Calculated properties

1. wurtzite MgO in P63mc, +0.75% biaxial strain in the (0001) plane: r2SCAN calculated band gap 3.9 eV; vs expt.: unstrained MgO (Fm-3m): band gap 7.8 eV